## Ni5PdIn9 (space group P31m)
GGA-PBEsol results
elastic constant C33: 222.4 GPa
elastic constant C44: 53.60 GPa
isotropic Poisson ratio (VRH): 0.302
longitudinal acoustic velocity (polycrystalline average): 4.463 km/s
S-wave velocity of the polycrystalline material: 2.377 km/s
Debye temperature ΘD from the average sound velocity: 303.2 K

## carbon dioxide (CO2) (space group P4_2/mnm)
r2SCAN+D3(BJ) results
elastic constant C33: 14.75 GPa
elastic constant C44: 8.46 GPa
isotropic Poisson ratio (VRH): 0.284
experimental value: CO2 (Pa-3): Poisson's ratio = 0.26 (80 K)